{"compound": "SrSnO3", "space_group": "Imma", "system": "+2.4% uniaxial strain along [010]", "method": "HSE06", "lattice constant a [Å]": 5.692, "lattice constant b [Å]": 8.244, "lattice constant c [Å]": 5.719, "density [g/cm³]": 6.295, "mean distance to the nearest neighbour [Å]": 2.149, "shortest distance from Sn to its first shell of neighbours [Å]": 2.044, "measured": "unstrained SrSnO3 (orthorhombic, Pnma): density 6.56 g/cm³ (powder, X-ray density)"}
{"compound": "rocksalt ScSe", "method": "r²SCAN", "lattice constant a [Å]": 5.469, "density [g/cm³]": 5.032, "mean distance to the nearest neighbour [Å]": 2.735, "shortest distance from Sc to its first shell of neighbours [Å]": 2.735, "longest distance from Sc to its first shell of neighbours [Å]": 2.735, "measured": "a = 5.437 Å (diffraction)"}
{"compound": "Fe4Co2PtNi3", "space_group": "Amm2", "system": "at 3 GPa", "method": "r²SCAN", "lattice constant a [Å]": 3.473, "lattice constant b [Å]": 3.665, "lattice constant c [Å]": 18.09, "density [g/cm³]": 10.27, "mean distance to the nearest neighbour [Å]": 2.480, "shortest distance from Ni to its first shell of neighbours [Å]": 2.449}
{"compound": "alpha-Co", "space_group": "P63/mmc", "system": "spins parallel", "method": "PBEsol", "lattice constant a [Å]": 2.454, "lattice constant c [Å]": 3.961, "density [g/cm³]": 9.472, "mean distance to the nearest neighbour [Å]": 2.435, "measured": "Co (α, hcp, P63/mmc): a = 2.502, c = 4.061 Å (298 K); Co (ε, hexagonal, P63/mmc): density 8.85 g/cm³"}
{"compound": "IrNi4CuAl4", "space_group": "Cm", "method": "PBEsol", "lattice constant a [Å]": 13.22, "lattice constant b [Å]": 3.876, "lattice constant c [Å]": 5.021, "density [g/cm³]": 8.291, "mean distance to the nearest neighbour [Å]": 2.449, "β of the conventional cell [°]": 111.3}
{"compound": "CdI2-type SiS2", "method": "HSE06+D3", "lattice constant a [Å]": 3.257, "lattice constant c [Å]": 5.969, "density [g/cm³]": 2.792, "mean distance to the nearest neighbour [Å]": 2.288, "shortest distance from S to its first shell of neighbours [Å]": 2.288, "longest distance from S to its first shell of neighbours [Å]": 2.288, "measured": "SiS2 (Ibam): density 2020 kg/m³ (298 K)"}
{"compound": "NbV2P", "space_group": "Cmcm", "method": "r²SCAN", "lattice constant a [Å]": 3.300, "lattice constant b [Å]": 9.224, "lattice constant c [Å]": 7.354, "density [g/cm³]": 6.698, "mean distance to the nearest neighbour [Å]": 2.416}
{"compound": "HfZrPt2AlBi", "space_group": "I-4", "system": "+1% uniaxial strain along [001]", "method": "r²SCAN", "lattice constant a [Å]": 6.326, "lattice constant c [Å]": 12.79, "density [g/cm³]": 11.63, "mean distance to the nearest neighbour [Å]": 2.672, "shortest distance from Bi to its first shell of neighbours [Å]": 2.817, "longest distance from Bi to its first shell of neighbours [Å]": 3.262}
{"compound": "Cu6SnO8", "space_group": "Fm-3m", "system": "at 6 GPa", "method": "r²SCAN", "lattice constant a [Å]": 9.041, "density [g/cm³]": 5.645, "mean distance to the nearest neighbour [Å]": 1.912, "shortest distance from Sn to its first shell of neighbours [Å]": 2.196, "longest distance from Sn to its first shell of neighbours [Å]": 2.196, "change in volume [%]": -3.555}
{"compound": "HgCdSTe", "space_group": "R3m", "system": "-2% biaxial strain in the (0001) plane", "method": "r²SCAN", "lattice constant a [Å]": 4.333, "lattice constant c [Å]": 22.00, "density [g/cm³]": 6.580, "mean distance to the nearest neighbour [Å]": 2.611, "shortest distance from Hg to its first shell of neighbours [Å]": 2.628, "longest distance from Hg to its first shell of neighbours [Å]": 2.815}
{"compound": "Al4N2AsSb", "space_group": "P3m1", "system": "at 5 GPa", "method": "PBEsol", "lattice constant a [Å]": 3.101, "lattice constant c [Å]": 14.43, "density [g/cm³]": 4.597, "mean distance to the nearest neighbour [Å]": 2.146, "shortest distance from N to its first shell of neighbours [Å]": 1.868, "longest distance from N to its first shell of neighbours [Å]": 1.937}
{"compound": "MnFeCoNi", "space_group": "R3m", "system": "+1.5% biaxial strain in the (0001) plane", "method": "PBEsol", "lattice constant a [Å]": 2.474, "lattice constant c [Å]": 23.99, "density [g/cm³]": 8.945, "mean distance to the nearest neighbour [Å]": 2.433, "shortest distance from Fe to its first shell of neighbours [Å]": 2.474, "longest distance from Fe to its first shell of neighbours [Å]": 2.485}
{"compound": "TiPdGe", "space_group": "P-62m", "method": "r²SCAN", "lattice constant a [Å]": 6.594, "lattice constant c [Å]": 3.715, "density [g/cm³]": 8.080, "mean distance to the nearest neighbour [Å]": 2.562, "shortest distance from Ti to its first shell of neighbours [Å]": 2.716, "longest distance from Ti to its first shell of neighbours [Å]": 3.018, "measured": "a = 6.603, c = 3.7 Å (293 K, diffraction)"}
{"compound": "POF", "space_group": "P21", "system": "+1.2% uniaxial strain along [001]", "method": "HSE06+D3", "lattice constant a [Å]": 4.747, "lattice constant b [Å]": 4.408, "lattice constant c [Å]": 5.065, "density [g/cm³]": 2.163, "mean distance to the nearest neighbour [Å]": 1.593, "shortest distance from O to its first shell of neighbours [Å]": 1.605}
{"compound": "Al3N2As", "space_group": "Cmc21", "system": "+0.75% biaxial strain in the (001) plane", "method": "HSE06", "lattice constant a [Å]": 10.36, "lattice constant b [Å]": 5.849, "lattice constant c [Å]": 5.349, "density [g/cm³]": 3.768, "mean distance to the nearest neighbour [Å]": 2.004, "shortest distance from N to its first shell of neighbours [Å]": 1.909}
{"compound": "La3TiAl2O9", "space_group": "P-3m1", "system": "+1.5% biaxial strain in the (11-20) plane", "method": "r²SCAN", "lattice constant a [Å]": 5.470, "lattice constant c [Å]": 6.747, "density [g/cm³]": 6.391, "mean distance to the nearest neighbour [Å]": 2.052, "shortest distance from Al to its first shell of neighbours [Å]": 1.879, "longest distance from Al to its first shell of neighbours [Å]": 1.931}